Simulation summary

stannite-type Cu$_{2}$ZnGeSe$_{4}$ / DFT (PBEsol) / formation energy per atom -0.3 eV per atom
triclinic AgPd(IO$_{3}$)$_{3}$ (P$\bar{1}$, #2) / vdW-DF-cx / formation energy per atom -0.3 eV per atom
half-Heusler TiPtSn / r2SCAN meta-GGA / formation energy per atom -0.9 eV per atom
monoclinic Y$_{2}$Mo$_{4}$O$_{15}$ (P2$_{1}$/c, #14) / rVV10 / formation energy per atom -2.6 eV per atom
hexagonal Sc$_{5}$Pb$_{3}$ (P6$_{3}$/mcm, #193) / vdW-DF-cx / formation energy per atom -0.5 eV per atom [measured: formation enthalpy = -490.4 kJ/mol, or -0.6353 eV/atom (high-temperature direct synthesis calorimetry)]
rock-salt FeO / DFT (PBE) / formation energy per atom -0.9 eV per atom [measured: formation enthalpy = -272 kJ/mol (powder, tabulated thermochemical value)]
CaTe2O5 (P21/c) / HSEsol / formation energy per atom -1.7 eV per atom
euclase (BeAlSiO$_{4}$(OH)) / PBE+D3 / formation energy per atom -2.6 eV per atom [measured: formation enthalpy = -2533 kJ/mol (euclase, 298 K)]
monoclinic Na$_{2}$CdGe$_{2}$S$_{6}$ (Cc, #9) / DFT (PBEsol) / formation energy per atom -0.7 eV per atom
tetragonal Ti$_{2}$Ag (I4/mmm, #139) / BEEF-vdW, with its ensemble's spread / formation energy per atom 0.0 eV per atom [measured: formation enthalpy = -6.901 kJ/mol (powder, direct synthesis calorimetry)]
Sn2Ta2O7 (Fd-3m) / BEEF-vdW / formation energy per atom -2.2 eV per atom
merenskyite (PdTe$_{2}$) / BLYP / formation energy per atom -0.2 eV per atom [measured: formation enthalpy = -75.75 kJ/mol (298.15 K, solution calorimetry)]
orthorhombic Ag$_{2}$WO$_{4}$ (Pnn2, #34) / DFT (PBE) / formation energy per atom -1.2 eV per atom [measured: Ag2WO4 (phase not stated): formation enthalpy = -965.71 kJ/mol]
InN / AM05 / formation energy per atom 0.1 eV per atom [measured: formation enthalpy = -4.2 kcal/mol (298 K)]
1T-HfTe2 (P-3m1) / DFT (PBE) / formation energy per atom -0.8 eV per atom
Th3P4-type La$_{3}$S$_{4}$ / B3LYP / formation energy per atom -2.4 eV per atom [measured: formation enthalpy = -401 kcal/mol (298 K)]
rhombohedral NaBO$_{2}$ (R$\bar{3}$c, #167) / DFT-LDA / formation energy per atom -2.5 eV per atom [measured: formation enthalpy = -976 kJ/mol (trigonal, 298 K)]
tetragonal SrMg$_{3}$SiN$_{4}$ (I4$_{1}$/a, #88) / r2SCAN+D3 / formation energy per atom -1.3 eV per atom
D022 TiAl3 (I4/mmm) / BLYP / formation energy per atom -0.4 eV per atom [measured: formation enthalpy = -147.7 kJ/mol, or -0.3827 eV/atom (298 K, direct reaction calorimetry)]
orthorhombic NdFeO$_{3}$ / rVV10 / formation energy per atom -2.6 eV per atom [measured: formation enthalpy = -1358 kJ/mol (298.15 K, solid-state electrochemical cells and DSC)]
calcite-type FeBO$_{3}$ / revTPSS / formation energy per atom -1.8 eV per atom
triclinic NbI$_{5}$ (P$\bar{1}$, #2) / optB88-vdW / formation energy per atom -0.5 eV per atom [measured: NbI5 (phase not stated): formation enthalpy = -64.6 kcal/mol (298 K)]
monoclinic AlBr$_{3}$ (P2$_{1}$/c, #14) / r2SCAN0 / formation energy per atom -1.3 eV per atom [measured: formation enthalpy = -516 kJ/mol (298 K)]
antifluorite K$_{2}$O (Fm$\bar{3}$m, #225) / revPBE / formation energy per atom -0.9 eV per atom [measured: formation enthalpy = -363 kJ/mol (cubic)]
InBr3 (C2/m) / BLYP (remark: it relaxed far from the starting structure) / formation energy per atom -0.8 eV per atom [measured: formation enthalpy = -428.9 kJ/mol, or -1.111 eV/atom (298 K)]
half-Heusler YNiSb / vdW-DF3-opt2 / formation energy per atom -0.9 eV per atom
B6P (R-3m) / r2SCAN-L / formation energy per atom -0.3 eV per atom [measured: formation enthalpy = -129.7 kJ/mol (298 K, from white phosphorus; uncertainty up to 25 kcal/mol; assumed Debye temperature used, vapour equilibrium)]
orthorhombic HoAu$_{3}$ (Pmmn, #59) / r2SCAN0 / formation energy per atom -0.8 eV per atom
monoclinic Bi$_{4}$O$_{3}$(BO$_{3}$)$_{2}$ (P2$_{1}$/c, #14) / HSE06 hybrid DFT / formation energy per atom -1.6 eV per atom
orthorhombic SrPbO$_{3}$ (Pnma, #62) / r2SCAN meta-GGA / formation energy per atom -1.9 eV per atom [measured: formation enthalpy = -949.4 kJ/mol (powder, 298.15 K, isoperibol solution calorimetry in 6M HCl)]
MoBr3 (Pmmn) / optB86b-vdW / formation energy per atom -0.6 eV per atom [measured: MoBr3 (phase not stated): formation enthalpy = -284 kJ/mol (298 K)]
orthorhombic Cr$_{7}$C$_{3}$ (Pnma, #62) / DFT-LDA / formation energy per atom -0.2 eV per atom [measured: formation enthalpy = -149.2 kJ/mol (298 K, adiabatic oxygen combustion calorimetry)]